Computed values

compound; case; theory; cell volume per atom [Å^3/atom]; experiment
4H-SiC; initial structure: P63mc, variant 1; GFN1-xTB (tight binding); 11; SiC (24-layer polytype, R3m): volume 10.37 Å³/atom (diffraction)